formula  space group  system  method  calculated widest band gap in the vicinity of the Fermi level [eV]  calculated energy of the lowest unoccupied state relative to the highest occupied state [eV]  measured
GeSi2  P3m1  Ga substitutional on Si (next to 3 Ge and 1 Si), 1 in 16  PBE  0.400  0.000  -
GaAl2N3  P3m1  -  r2SCAN  3.526  3.526  GaAl2N3 (alloy, P63mc): band gap 4.87 eV (film, optical transmittance and reflectance)
AgCu7O4  C2/m  neutral Cu vacancy (site 4 of 4), 36-atom cell  PBEsol  0.514  0.000  -
Mg5ZnO6  C2/m  -  PBE  3.444  3.444  -
GeSi2N4  I-42d  neutral Si on the Ge site, 28-atom cell  PBEsol  3.132  3.132  -
ordered Ge0.5Si0.5O2  Pc  -  PBE+D3  4.755  4.755  -
zincblende cadmium sulfide  -  -  PBEsol+D3  1.199  1.199  band gap 2.5 eV
sodium tetrafluoroaurate  I4/mcm  -  PBE  2.164  1.906  -